In3AlO6 [R3] ((10-10)-plane biaxial strain: -1.2%) was studied in DFT-PBE, where its volume equals 11.8 Å^3/atom.
SnGe [I-4m2] (under 6 GPa pressure) was studied in DFT (LDA), where its volume equals 20.9 Å^3/atom.
Sc2Ge2Te5 [P-3m1] (+1% biaxial strain in the (11-20) plane) was studied in rev-vdW-DF2, where its volume equals 29.0 Å^3/atom.
Within GFN1-xTB (tight binding), GeSi2 [Imma] is found to have a volume of 22.7 Å^3/atom.
Ba3SrTa2O9 [P-3m1] ((11-20)-plane biaxial strain: +1%) was studied in HSE06@PBE, where its computed bandgap equals 5.19 eV.
TaIrO4 [P21/c] was studied in DFT-PBEsol (remark: doubtful: the gap is so narrow that the bands may be inverted), where its directionally averaged hole effective mass (harmonic mean) equals 1.008 mₑ.
Within MACE-MPA-0 (machine-learned potential), Pb2CGe [P63mc] (+1.2% uniaxial strain along [1-100]) is found to have a volume of 25.1 Å^3/atom.
Cd3PBi [Cmme] was studied in DFT-PBEsol, where its volume equals 25.8 Å^3/atom.
In experiments on unstrained Be2C (Fm-3m), the volume is 6.77 Å³/atom (diffraction). Within DFT-PBEsol, Be2C [Fm-3m] (+1.5% uniaxial strain parallel to [110]) is found to have a volume of 6.8 Å^3/atom.
KInBr2 [P-3m1] was studied in PET-OMAD-S (machine-learned potential), where its frequency of the lowest Γ-point optical mode (negative values denote imaginary frequencies) equals 39.45 cm-1.
KLaCrO3 [Imm2] (on the lattice of KYCrO3) was studied in DFT-PBE, where its total magnetic moment per atom equals 0.50 μB per atom.
Within DFT-PBE, Ti2N2O [Cmc21] (+1% uniaxial strain parallel to [100]) (remark: doubtful: the k-points may have missed a band edge, or a crossing of bands) is found to have an effective mass of electrons of 0.99 mₑ.
When Ni2Si (Pnma) is measured, the Young's modulus is 160.88 GPa. Ni2Si [Fm-3m] was studied in SevenNet-l3i5 (machine-learned potential), where its G_H equals 48.88 GPa, its polycrystalline Young's modulus (Hill) equals 132.4 GPa, its c11 equals 205.8 GPa, its c12 equals 123.6 GPa and its c44 equals 54.92 GPa.
Within PBE+D3(BJ), Ga2NP [P-6m2] (remark: doubtful) is found to have a c of 6.842 angstrom.
Rb2SnF6 [P-3m1] was studied in DFT-PBE, where its volume equals 18.2 Å^3/atom.
As measured, Ag3SI (R3) has a volume of 23.06 Å³/atom (diffraction). Within PET-MAD-S 1.6 (machine-learned potential), Ag3SI [R3] is found to have a volume of 23.9 Å^3/atom.